## 2H-YCuO2 (P63/mmc), +2.4% shear strain between [11-20] and [1-100]
PET-OMat-S (machine-learned potential) results
energy relative to the unstrained structure: 1.975 meV per atom
shear component of the stress tensor: 1.616 GPa

## B3KS5 (No. 1), uniaxial strain ε = -2.4% along [010]
hybrid DFT (HSE06) results
remark: doubtful: two programs disagree under PBEsol
c: 6.451 Å

## CaP2Zr (No. 166)
GAM results
min. optical phonon freq. at Γ (imag. as negative): 109.4 cm⁻¹

## Hf2SSe5Sn (No. 8)
r²SCAN+D3(BJ) results
remark: without LO-TO splitting
maximum zone-center phonon frequency (no LO-TO splitting): 297 cm⁻¹

## HfN6Nb2Ti3 (No. 149)
DFT (r2SCAN) results
ΔHf: -1.43 eV/atom

## AgSc2Sn (No. 225)
DFT (PBEsol) results
remark: without LO-TO splitting
maximum zone-center phonon frequency (no LO-TO splitting): 211 cm⁻¹

## AlMo6Si (No. 200)
hybrid DFT (HSE06) results
theoretical Eg: 0.00 eV

## BrCd3I2P (No. 6), ε = +1.5% along [010], all other strain components zero
r²SCAN+rVV10 results
theoretical Eg: 1.72 eV

## NaNbS3 (R-3)
SOGGA11 results
theoretical direct band gap: 1.561 eV

## HLaS (No. 187)
AM05 results
me*: 0.40 m0

## AlLaZn3 (No. 107)
MACE-MPA-0 (machine-learned potential) results
bulk elastic modulus: 67 GPa

## Ag2GaInO4 (No. 58)
DFT (r2SCAN) results
theoretical direct band gap: 0.909 eV

## β-Sn, -2% isotropic strain within the (110) plane
DFT (LDA) results
theoretical Eg: 0.00 eV
experimental value: unstrained Sn (I41/amd): band gap 0 eV (a metal, no gap)

## Al3AsBP3 (No. 25), +1.5% isotropic strain within the (001) plane
optB86b-vdW results
cell volume per atom: 19.1 Å³ per atom

## C2SiTi (No. 115)
PET-MAD-S 1.6 (machine-learned potential) results
C44: 86.84 GPa
ν_VRH: 0.312
aggregate compressional wave velocity VP: 9.142 km/s
polycrystalline transverse sound velocity: 4.776 km/s
θD from the mean sound velocity: 701.1 K

## BNi2 (No. 140)
DFT (r2SCAN) results
remark: without LO-TO splitting
maximum zone-center phonon frequency (no LO-TO splitting): 497 cm⁻¹

## Ca2PdSn3 (No. 8)
DFT (PBEsol) results
aggregate compressional wave velocity VP: 3.868 km/s
polycrystalline transverse sound velocity: 2.043 km/s
θD from the mean sound velocity: 233.4 K

## AlInPSb (No. 25)
AM05 results
cell volume per atom: 27.5 Å³ per atom

## HfI2Se2 (No. 12)
RS-DDH results
theoretical Eg: 2.28 eV

## CoSnTa (No. 216), at the lattice parameters of VCoSn
DFT (r2SCAN) results
remark: without LO-TO splitting
maximum zone-center phonon frequency (no LO-TO splitting): 300 cm⁻¹

## AsGa2N (No. 115)
hybrid DFT (HSE06) results
theoretical direct band gap: 0.572 eV

## MgO3Si (No. 12), +2.4% isotropic strain within the (001) plane
DFT (r2SCAN) results
theoretical direct band gap: 5.340 eV
experimental value: unstrained MgO3Si (enstatite, Pbca): band gap 8.8 eV (300 K, normal-incidence specular reflectance)

## CdPb3Te4 (No. 47), +2% isotropic strain within the (001) plane
GFN1-xTB (tight binding) results
cell volume per atom: 30.6 Å³ per atom

## H2Sr2Te (No. 139)
DFT (PBEsol) results
orientationally averaged effective hole mass (harmonic average): 0.587 m0
Hill-averaged shear modulus GH: 24.13 GPa
Hill-averaged Young's modulus: 60.10 GPa
C11: 93.16 GPa
C12: 14.49 GPa

## As3Ga4P (No. 38)
PET-OMat-S (machine-learned potential) results
ΔHf: -0.35 eV/atom

## MoV4W (No. 216)
DFT (PBEsol) results
cell volume per atom: 13.8 Å³ per atom

## BiNbO4 (No. 36)
DFT (LDA) results
theoretical Eg: 2.29 eV
experimental value: BiNbO4 (phase not stated): band gap 2.6 eV

## AlGaN2 (No. 129), under 8 GPa pressure
DFT (r2SCAN) results
min. optical phonon freq. at Γ (imag. as negative): 165.6 cm⁻¹
average lattice thermal conductivity at 300 K: 28.18 W m⁻¹ K⁻¹
300 K lattice thermal conductivity (LTC) transverse to the c axis: 30.84 W m⁻¹ K⁻¹
lattice thermal conductivity in the c direction at 300 K: 22.85 W m⁻¹ K⁻¹
isotopically pure lattice thermal conductivity κ_pure at 300 K, averaged over x, y and z: 28.41 W m⁻¹ K⁻¹

## Ba2SeS5 (C2)
DFT (r2SCAN) results
orientationally averaged effective hole mass (harmonic average): 0.860 m0
maximum zone-centre vibrational frequency of the computational cell: 472.9 cm⁻¹

## MgSiP2 (Cm)
DFT (PBEsol) results
cell volume per atom: 20.8 Å³ per atom
experimental value: MgSiP2 (I-42d): volume 20.65 Å³/atom (diffraction)

## Pb4SeTe3 (No. 123)
rSCAN results
cell volume per atom: 33.5 Å³ per atom

## CdCo2Pt8Zn (No. 139), under 10 GPa pressure
PBEsol+DMFT results
theoretical Eg: 0.00 eV